DFT results

Within SevenNet-l3i5 (machine-learned potential), Cd2Cu4SiGeS8 (space group Pm) (remark: without LO-TO splitting) is found to have a highest zone-center phonon of 474 cm⁻¹. Sc4Si3GeO14 (space group Pm) was studied in GGA-PBEsol, where its static dielectric constant equals 14.2. Within OFR2, CaZnSn (space group P63mc) (at 1.5 GPa) is found to have a volume of 22.3 Å³ per atom. When CaZnSn (P63mc) at ambient pressure is measured, the volume is 23.86 Å³/atom (diffraction). Within rSCAN, K2CsBr3 (space group P-3m1) is found to have an electron effective mass of 0.38 electron masses.